Calculated properties

Experimentally, RuO2 (Pa-3) has a C44 of 144 GPa (cubic Pa-3, Brillouin scattering). According to revTPSS, pyrite-type RuO2 has an elastic constant C33 of 482 GPa, an elastic constant C44 of 164 GPa and an elastic constant C66 of 164 GPa.
According to r2SCAN+rVV10, FeO (space group Fm-3m) (remark: in its own antiferromagnetic order) has a net magnetic moment of 0.0 μB/atom.
According to r2SCAN0, corundum-type Mg4Ta2O9 (space group No. 165) (r2SCAN-optimized structure) has a calculated least direct gap of 7.08 eV.
According to PBE0, InSb2S4Cl (space group C2/m) has a formation energy of -0.5 eV/atom.
According to PBE0, NaYbP2S6 (space group No. 2) has a net magnetic moment of 0.1 μB/atom.
At the revTPSS level, Zn3P2S8 (space group No. 118) shows a formation energy of -0.4 eV/atom.
As measured, MoSe2 (P63/mmc) has a static permittivity of 20 (in the basal plane). According to PBE+U, 2H-MoSe2 (space group No. 194) has a static dielectric constant of 15.
In experiments on Fe3Si (Fm-3m), the ordered moment is 1.35 μB (DO3 ordered, for Fe, polarized neutron diffraction). At the GGA-PBE level, Fe3Si (space group Fm-3m) shows a spin moment of Fe of 2.53 μB.
As measured, FeSiO3 (Pbca) has a formation enthalpy of -1194.4 kJ/mol (ferrosilite, 298.15 K). According to r²SCAN, ferrosilite (FeSiO3) (space group No. 61) has a formation energy of -2.3 eV/atom.
At the vdW-DF2 level, Magnéli phase V5O9 (space group P-1) shows a spin moment of V of 1.29 μB.
At the r²SCAN level, LuCoC2 (space group No. 38) shows a cohesive energy of 6.44 eV per atom.
Measurements on Pt2Si (I4/mmm) find a = 3.933, c = 5.91 Å (tetragonal). At the revPBE+D3 level, tetragonal Pt2Si shows a lattice constant a of 3.921 Å and a lattice constant c of 5.873 Å.
In experiments on Ag2MoO4 (Fd-3m), the formation enthalpy is -840.6 kJ/mol (298.15 K). According to GGA-PBEsol, Ag2MoO4 (space group Fd-3m) has a formation energy of -1.1 eV/atom.
According to GGA-PBEsol, CeCo3B2 (space group No. 191) has a formation energy of -0.5 eV/atom.
At the BLYP level, (NH4)6Sb4(SO4)3F12 (space group No. 143) (remark: it relaxed far from the starting structure) shows a volume of 12 Å³/atom.
In experiments on Cs3Cu2I5 (Pnma), the volume is 42.61 Å³/atom (diffraction). According to optB88-vdW, Cs3Cu2I5 (space group No. 62) has a volume of 42 Å³/atom.
In the lab, PbSe (Fm-3m) shows a formation enthalpy of -102.9 kJ/mol (298 K). According to AM05, rock-salt PbSe has a formation energy of -0.5 eV/atom.
When CsPbI3 (Pnma) is measured, the volume is 44.51 Å³/atom (295 K, diffraction). According to optB88-vdW, black orthorhombic CsPbI3 has a volume of 47 Å³/atom.
As measured, UN (Fm-3m) has a volume of 14.62 Å³/atom (diffraction). At the r2SCAN0 level, cubic UN shows a volume of 15 Å³/atom.
Experimentally, GdPt (Pnma) has a saturation moment per atom of 3.35 μB (polycrystal, 4.2 K, spontaneous magnetization). According to r²SCAN, GdPt (space group No. 62) has a net magnetic moment of 3.6 μB/atom.
When LaRh2 (Fd-3m) is measured, the volume is 18.63 Å³/atom (diffraction). At the PBE+D3 level, C15 LaRh2 (space group Fd-3m) shows a volume of 18 Å³/atom.
Experiment gives Sb2O3 (Fd-3m) a volume of 17.34 Å³/atom (diffraction). According to r2SCAN+D3, Sb2O3 (space group Fd-3m) has a volume of 17 Å³/atom.
According to r²SCAN, α-MnMoO4 has a calculated least direct gap of 1.87 eV.
At the rev-vdW-DF2 level, YFe3 (space group No. 166) shows a volume of 15 Å³/atom.
Measurements on RbSb (P212121) find a = 7.315, b = 7.197, c = 12.815 Å (on the paper's own axes). At the HSE level, RbSb (space group P212121) shows a lattice constant a of 7.257 Å, a lattice constant b of 7.496 Å and a lattice constant c of 12.903 Å.
At the r2SCAN0 level, SrB4O7 (space group Pmn21) shows a calculated least direct gap of 10.88 eV.
Experimentally, SrSe (Fm-3m) has a zone-centre TO phonon of 141 cm⁻¹. At the revPBE level, NaCl-type SrSe shows a TO phonon at Γ of 120 cm⁻¹.
According to vdW-DF-cx, BaIrO3 (space group No. 221) has a spin moment of Ir of 0.00 μB.
According to r2SCAN0, LaCoGe3 (space group I4mm) has a net magnetic moment of 0.1 μB/atom.
At the PBE0 level, CsBi3Se5 (space group No. 62) (structure from r2SCAN with the rVV10 vdW correction) shows a calculated band gap of 2.0 eV.
According to GGA-PBEsol, delafossite CoPdO2 has a formation energy of -0.9 eV/atom.
According to PBE+U, VCl3 (space group R-3) has a net magnetic moment of 0.5 μB/atom.